Calculated properties

| formula | space group | measured | method | result |
|---|---|---|---|---|
| tetragonal N3Nb4 | - | N3Nb4 (tetragonal, I4/mmm): superconducting temperature = 7.2 K | anisotropic Eliashberg theory in r²SCAN | anisotropic Eliashberg T_c (r2SCAN) 14.7 K |
| Ag2BaIn5 | Immm | - | DFT (r2SCAN) | bulk elastic modulus 50 GPa |
| (001) SnTaTi2 surface | Cmcm | - | DFT (r2SCAN) | work function φ 4.40 eV |
| (10-17) Ge3Te4 surface | R-3m | - | r²SCAN+rVV10 | γ_surf 0.31 J m-2 |
| β-chromium orthophosphate | - | CrPO4 (Imma): volume = 11.74 Å³/atom (diffraction) | hybrid DFT (HSE06) | volume per atom 10.3 Å³/atom |
| AgCr5S8 | P2_1/m | - | DFT (r2SCAN) | ρ 4.06 g/cm^3; energy above the lowest-energy combination of other phases 22 meV/atom; cohesive energy E_c 4.07 eV/atom |
| HI2Sm | P6_3/mmc | - | rev-vdW-DF2 | ρ 6.14 g/cm^3; energy above the lowest-energy combination of other phases -74 meV/atom |
| CuGe4O12Y2 | P-1 | - | hybrid DFT (HSE06) | computed smallest direct gap 4.54 eV; ρ 4.75 g/cm^3; energy above the lowest-energy combination of other phases 0 meV/atom |
| Hf3MnN | Cmcm | - | DFT (r2SCAN) | ρ 12.25 g/cm^3; energy above the lowest-energy combination of other phases 35 meV/atom; cohesive energy E_c 6.32 eV/atom; Fermi-level density of states 0.66 per eV per atom |
| SrCa4O5 | C2/m | - | DFT (r2SCAN) | formation energy from the elements -3.15 eV/atom |
| (001) B2Fe6Ge surface | C2/m | - | DFT (r2SCAN) | work function φ 4.46 eV |
| BiRbS2 | R-3m | - | r²SCAN+rVV10 | total magnetic moment per atom 0.00 μB/atom |